Calculated properties

LAK gives B2TiW2 [P4/mbm] a ΔEf of -0.55 eV per atom.
HSE gives Rb2NbSeCl5 [I4mm] a calculated bandgap of 2.58 eV.
DFT-LDA gives Gd2In [P63/mmc] a net magnetic moment μ of 4.90 Bohr magnetons per atom.
r²SCAN+D4 gives Cd2SSeTeZn [C2] a hole effective mass (harmonic mean over directions) of 0.270 m₀ and an energy relative to the composition-weighted average of Cd2ZnS2Te and Cd2ZnSe2Te in their Imm2 forms of 0.158 meV per atom.
MEAM (force field) gives CoPt3 [Pm-3m] (+1.2% shear strain between [110] and [001]) a lowest zone-centre optic mode frequency (negative when imaginary) of 123.1 cm-1.
MACE-MPA-0 (machine-learned potential) gives CuNiTe [P4/nmm] an atomic volume of 16.2 Å³/atom.
When unstrained CuI (F-43m) is measured, the band gap is 2.95 eV. HSE gives CuI [F-43m] (on the lattice of CuAt) a calculated bandgap of 2.43 eV.
HSEsol gives Fe3NiTi8 [P422] a density of electronic states g(E) within roughly 0.4 eV on either side of the Fermi level of 0.599 states/eV per atom.
GGA-PBEsol predicts that double perovskite CaF6He2Zr has a ΔEf of -3.07 eV per atom.
r²SCAN predicts that ordered Mg0.8Zn0.2O [I4/mmm] has an a-axis lattice constant of 2.980 angstrom, a lattice parameter c of 21.06 angstrom, a mass density of 4.309 g/cm^3, an average nearest-neighbor distance of 2.096 angstrom, a shortest Zn–neighbor distance in the first coordination shell of 2.107 angstrom and a distance from Zn to its farthest first-shell neighbor of 2.136 angstrom.
vdW-DF3-opt1 predicts that Ge3S3SeTe2 [P31m] has an atomic volume of 22.4 Å³/atom.
HSE predicts that ordered SnCdS0.5Se1.5 [R3m] has an atomic volume of 24.4 Å³/atom.
SCAN+rVV10 predicts that Ag4PdSr [P-6m2] has an atomic volume of 20.3 Å³/atom.
r²SCAN predicts that pyrochlore Lu2Ti2O7 [Fd-3m] (+0.5% uniaxial strain along [001]) (remark: without LO-TO splitting) has a maximum zone-center phonon frequency (no LO-TO splitting) of 801 cm-1.
HSE predicts that MoRuNiAl [F-43m] (remark: doubtful) has an atomic volume of 13.6 Å³/atom.
r²SCAN predicts that TaNbWMo3 [Pm] (on the lattice of TaNbWRu3) has an electrical resistivity at 300 K of 4.6 μΩ·cm.
LAK predicts that SrAg2Zn [R-3m] has an atomic volume of 26.0 Å³/atom.
GGA-PBEsol gives Al2Pd [Fm-3m] (+2.25% [110]/[001] shear strain) a density of electronic states g(E) within roughly 0.2 eV on either side of the Fermi level of 0.384 states/eV per atom, an average Fermi velocity of 10.52 10⁵ m/s, a strain-induced change in total energy of 0.687 meV per atom and a tangential stress of 0.778 GPa.
HSE predicts that BaIn2O4 [P21/m] has a GH of 43.49 GPa, a Young's modulus (Voigt–Reuss–Hill average) of 115.3 GPa, a ν (Hill average) of 0.325, a polycrystalline longitudinal sound velocity of 5.070 km/s, a polycrystalline shear wave velocity of 2.580 km/s and a θD from elastic constants of 344.1 K.
r²SCAN+D3(BJ)-ATM gives Ca3Ga2O6 [I4/mmm] (under 6 GPa pressure) (remark: without LO-TO splitting) a maximum zone-center phonon frequency (no LO-TO splitting) of 739 cm-1.
SevenNet-l3i5 (machine-learned potential) predicts that P2V [P6/mmm] (remark: without LO-TO splitting) has a maximum zone-center phonon frequency (no LO-TO splitting) of 406 cm-1.
BLYP gives ScRhNiCu [F-43m] (remark: doubtful: the average over energy may be far from the value at the Fermi level itself, and can even change the other way) a density of electronic states g(E) within roughly 0.2 eV on either side of the Fermi level of 0.562 states/eV per atom.
CHGNet 0.3.0 (machine-learned potential) gives La2NiP2 [I4/mmm] (+1.5% equibiaxial strain in (100)) a strain-induced change in total energy of 4.095 meV per atom and an average in-plane normal stress (+ tensile, − compressive) of 1.692 GPa.
v2-sregTM predicts that La10MgCd [I4/mmm] has a density of electronic states g(E) within roughly 0.4 eV on either side of the Fermi level of 1.313 states/eV per atom.
HSE predicts that HfPbZr [P4/nmm] (with the lattice vectors of HfZrSn) has a calculated bandgap of 0.00 eV.
MS2 gives Ti2In [P63/mmc] a density of electronic states g(E) within roughly 0.2 eV on either side of the Fermi level of 1.232 states/eV per atom.
HSE predicts that CaLaAgGa [F-43m] has a density of electronic states g(E) within roughly 0.2 eV on either side of the Fermi level of 0.515 states/eV per atom, an average Fermi velocity of 5.282 10⁵ m/s, a GH of 23.97 GPa, a Young's modulus (Voigt–Reuss–Hill average) of 61.60 GPa, a C11 of 67.79 GPa and a C12 of 37.75 GPa.
AM05 gives ordered SrRu2GeAs0.5P0.5 [Amm2] (-2% equibiaxial strain in (100)) an atomic volume of 17.7 Å³/atom.
HSE predicts that Al3PtSi2Y3 [P-62m] has a C33 of 210.9 GPa, a C44 of 103.8 GPa, a ν (Hill average) of 0.227, a polycrystalline longitudinal sound velocity of 5.899 km/s, a polycrystalline shear wave velocity of 3.506 km/s and a θD from elastic constants of 431.4 K.
As measured, FeNi2S4 (Fd-3m) has a volume of 15.14 Å³/atom (diffraction). r²SCAN predicts that FeNi2S4 [C2/m] (remark: doubtful) has an atomic volume of 15.4 Å³/atom.
As measured, HfN (Fm-3m) has a formation enthalpy of -369.3 kJ/mol, or -1.914 eV/atom (298 K). GGA-PBEsol gives HfN [P63/mmc] a ΔEf of -1.95 eV per atom.
DFT-LDA gives ordered Sr0.5Ca0.5I1.5Br0.5 [C2/m] (remark: doubtful: it includes the strain energy of another functional's geometry) a ΔEf of -2.09 eV per atom.